Calculated properties

crystal & space group & case & theory & remark & result & measured \\
\hline
ZnLiAl & P4mm, #99 & - & PBEsol & - & density of states within about 0.2 eV of the Fermi level 0.354 states/eV per atom; mean Fermi velocity 9.139 10⁵ m/s & - \\
La$_2$Zn$_{17}$ & R$\bar{3}$m, #166 & - & PBE & - & density of states within about 0.4 eV of the Fermi level 0.275 states/eV per atom & - \\
Mg$_2$GeSiO$_6$ & R3, #146 & - & PBEsol & - & elastic constant C13 79.80 GPa; elastic constant C33 313.6 GPa; elastic constant C44 91.53 GPa; Poisson's ratio (Hill average) 0.253; longitudinal speed of sound in a polycrystal 8.728 km/s; transverse speed of sound in a polycrystal 5.016 km/s & - \\
Pd$_3$P$_2$S$_8$ & P$\bar{3}$m1, #164 & - & PBE+D3(BJ) & - & static permittivity 8.1 & - \\
PdPt$_3$SiGe$_3$ & Pm, #6 & -1.5% (001) biaxial strain & MS2 & - & density of states within about 0.2 eV of the Fermi level 0.299 states/eV per atom & - \\
SiSn & P$\bar{3}$m1, #164 & - & revPBE & doubtful: it includes the strain energy of another functional's geometry & energy of formation 0.28 eV/atom & - \\
Pb$_4$SnTe$_5$ & R$\bar{3}$m, #166 & - & HSE06 & - & theoretical band gap 0.87 eV & Pb0.8Sn0.2Te (alloy, Fm-3m): band gap 0.21 eV (300 K, p-type, near-surface region, from extrapolation of capacitance curve, electrolyte capacitance-voltage) \\
Sc$_2$InGa$_3$N$_6$ & Amm2, #38 & - & LDA & doubtful: it includes the strain energy of another functional's geometry & energy of formation -0.86 eV/atom & - \\
SnSi$_4$C$_2$Ge$_3$ & Cm, #8 & uniaxial strain ∥ [001]: +1% & SevenNet-l3i5 (machine-learned potential) & - & energy relative to the unstrained cell 0.684 meV/atom; uniaxial stress, positive in tension 1.235 GPa & - \\
CuS & P42/mmc & -1.5% uniaxial strain along [110] & PW91 & - & density of states within about 0.2 eV of the Fermi level 0.390 states/eV per atom; mean Fermi velocity 6.229 10⁵ m/s & - \\
Co2Ni2CuPd & P3m1 & -1% uniaxial strain along [0001] & MACE-MPA-0 (machine-learned potential) & - & energy relative to the unstrained cell 1.117 meV/atom; uniaxial stress, positive in tension -2.986 GPa & - \\
Ta3WS8 & Cmmm & - & PBEsol & - & density of states within about 0.4 eV of the Fermi level 0.513 states/eV per atom & - \\
TiO$_2$-II & - & uniaxial strain ∥ [001]: -1.5% & PBEsol & - & volume 10.1 Å³/atom & unstrained TiO2 (P42/mnm): volume 10.41 Å³/atom (diffraction) \\
TaSbO5 & I4mm & at 9 GPa & PBEsol & - & change in volume -6.806 % & - \\
GeBi$_2$Te$_4$ & - & two-dimensional structure & LDA & doubtful & electron affinity 5.01 eV & - \\
ScAlO$_3$ perovskite & Pnma, #62 & -0.75% (010) biaxial strain & PBEsol & - & volume 9.2 Å³/atom & unstrained ScAlO3 (Pnma): volume 9.30 Å³/atom (293 K, diffraction) \\